Calculated properties

DFT (PBEsol) run on alpha-CTa2 (space group P-3m1) finished: mean atomic volume = 13.6 A^3/atom; vs observed: volume = 13.77 Å³/atom (293 K, diffraction)
DFT (PBE) run on CoCdAs (space group P4/nmm) finished: net spin moment = 0.25 μ_B/atom
DFT (PBEsol) run on orthorhombic nickel monogermanide(100) (space group Pnma), 5.3 Å film finished: WF = 4.53 eV
DFT (PBE) run on Mo1 Ta1, (100)-cut slab, about 10 Å thick finished: WF = 3.87 eV
rSCAN run on ordered Si0.75Ge0.25(010) (space group Imm2), 19.3 Å film, hydrogen-capped finished: ionization potential (IP) = 4.60 eV
BLYP run on Ge3Si (space group P-6m2), In substituting for Ge (site 2 of 3), 16.7% In finished: calculated energy gap between occupied and unoccupied states = 0.000 eV
MACE-MPA-0 (machine-learned potential) run on Ni4FePt3 (space group I4/mmm) finished: E_f = -0.11 eV/atom
HSE06@PBE run on RbInBr4 (space group P21/c), (010) surface, 7.2 Å film finished: calculated VBM–CBM gap = 3.81 eV
PBEsol+U run on sanmartinite (zinc tungsten oxide), neutral W_Zn center, 24-atom cell (remark: doubtful: the moment doesn't fit the electron count, so bands are partly filled on this k-mesh) finished: cell spin magnetic moment = 1.637 μ_B, largest on-site spin moment = 0.802 μ_B
DFT (PBE) run on AuCu3OS (space group R3m), (11-20) surface, 9.8 Å film finished: conduction band minimum below the vacuum level = 4.37 eV
SevenNet-0 (machine-learned potential) run on Hf2 Se5 Te1 Zr1 (space group P3m1), I_Te center, 1 in 4 (remark: doubtful: it includes the strain energy of another functional's geometry) finished: substitutional energy = -0.27 eV
PBEsol+D3(BJ) run on CaCl2-type germanium(IV) oxide, N_O center, under -1% of biaxial strain in the (100) plane, 1 in 16 finished: cell spin magnetic moment = 0.999 μ_B, largest on-site spin moment = 0.557 μ_B